Calculated properties

Calculations on ScTlSe2 (R-3m) with GGA-PBE yield a lowest zone-center optical phonon frequency (negative if imaginary) of 42.42 cm-1.
With r²SCAN, we obtain for NbHf2TiO8 (C2/m) a max. atomic spin moment ms of 0.636 μB.
With r²SCAN, we obtain for Ti4MoN5 (R-3m) (+3% uniaxial strain along [0001], other dimensions held) a computed electronic band gap of 0.00 eV.
Calculations on CSi3 (P3m1) with r²SCAN yield a D(E) averaged from about 0.2 eV below to about 0.2 eV above EF of 0.183 states/eV per atom and an average Fermi velocity of 5.149 10⁵ m/s.
With LDA, we obtain for ZrHfC2 (P4/mmm) (uniaxial strain ∥ [100]: -3%) an atomic volume of 12.1 Å³/atom.
Calculations on Si2GeSn (P3m1) (uniaxial strain ∥ [11-20]: +1.5%) with GGA-PBE yield an E_strained − E_unstrained of 1.869 meV atom⁻¹ and a uniaxial stress σ (positive in tension) of 1.645 GPa.
Calculations on Ge3Hf3N8 (P-6) (+2% biaxial strain in the (0001) plane, other dimensions held) with GGA-PBEsol yield a computed electronic band gap of 1.42 eV.
With GFN1-xTB (tight binding), we obtain for B4NP3 (R3m) an elastic tensor component C44 of 132.7 GPa.
With TPSS, we obtain for 6H-SiC (P63mc) a ΔE relative to Cm of -627.0 meV atom⁻¹.
Calculations on NiMnAs2 (P-3m1) with MACE-MPA-0 (machine-learned potential) (remark: not the ground state; doubtful: it relaxed to a cell whose proportions differ from the given one's by over 8%; without LO-TO splitting) yield a highest-frequency Γ mode without LO–TO splitting of 224 cm-1.
Calculations on PtCo3Fe4 (Cmmm) with MACE-MPA-0 (machine-learned potential) yield a bulk elastic modulus of 209 GPa.
With LDA, we obtain for HfGeO4 (P-4m2) (P = 16 GPa) a computed smallest direct gap of 1.195 eV.
With GGA-PBEsol, we obtain for Zn2Na (P6/mmm) (P = 16 GPa) a ΔV/V0 of -21.88 %.
Calculations on BiTiSr2O6 (P4/mmm) with SevenNet-0 (machine-learned potential) yield a bulk elastic modulus of 137 GPa.
Calculations on Pt2SSe3 (P2/m) with PBE+D3(BJ) yield an atomic volume of 19.2 Å³/atom.
With r²SCAN, we obtain for HgPbSe2 (P3m1) an atomic volume of 34.3 Å³/atom.
With rev-vdW-DF2, we obtain for Nb2BiTaLi4O12 (R3) (uniaxial strain ∥ [0001]: +3%) a computed smallest direct gap of 2.014 eV.
Calculations on CdI2-type MgI2 (P-3m1) ([1-100], [11-20] shear strain component = +2.25%) with GW (G0W0 from LDA) yield a computed smallest direct gap of 5.240 eV.
With PET-OMAD-S (machine-learned potential), we obtain for NaCl-type LuS an atomic volume of 18.8 Å³/atom. Experimentally, LuS (Fm-3m) has a volume of 18.85 Å³/atom (diffraction).
With GGA-PBE, we obtain for Ge7Sn (P3m1) an atomic volume of 25.4 Å³/atom.
With GGA-PBEsol, we obtain for a 2D sheet of VBr3 (biaxial in-plane strain ε = +0.5%) a work function of 5.49 eV.
With HSE, we obtain for SnGe7Se5Te3 (Pm) (+1.5% biaxial strain parallel to (001)) a computed electronic band gap of 1.05 eV.
With r2SCAN+D3(BJ), we obtain for H (Cmmm) (remark: doubtful) a unit cell dimension a of 3.261 Å, a unit cell dimension b of 5.363 Å and a c lattice constant of 3.109 Å.
Calculations on rocksalt MgSe (Fm-3m) (+2.4% biaxial strain parallel to (111)) with GW (G0W0 from PBE) yield a computed electronic band gap of 2.66 eV. In experiments on unstrained MgSe (zinc blende, F-43m), the band gap is 4.05 eV (300 K).
With GGA-PBE, we obtain for Al3Cu (P4/mmm) a unit cell dimension a of 2.797 Å, a c lattice constant of 7.718 Å, a ρ of 3.972 g/cm³ and a mean nearest-neighbour distance of 2.664 Å.
Calculations on MgKBO3 (P63/mmc) with GGA-PBEsol yield a computed electronic band gap of 4.08 eV.
With rev-vdW-DF2, we obtain for GaB3P4 (Imm2) (at 3 GPa) an atomic volume of 16.2 Å³/atom.
Calculations on Cu6STe5 (Pmm2) with LDA yield a computed electronic band gap of 0.00 eV.
Calculations on In4PO4I (C2/m) with r²SCAN yield a heat of formation of -1.13 eV atom⁻¹.
With GGA-PBEsol, we obtain for sinoite (Si2N2O) (-1.5% biaxial strain parallel to (010)) (remark: doubtful) a hole effective mass (harmonic mean over directions) of 2.916 m_0.
With LDA, we obtain for NiPt2TiSi4 (Pm) (uniaxial strain ∥ [010]: +1%) a D(E) averaged from about 0.2 eV below to about 0.2 eV above EF of 0.572 states/eV per atom.
Calculations on Sn3GeO4 (Cm) with r2SCAN+rVV10 (remark: doubtful: it includes the strain energy of another functional's geometry) yield a heat of formation of -1.24 eV atom⁻¹.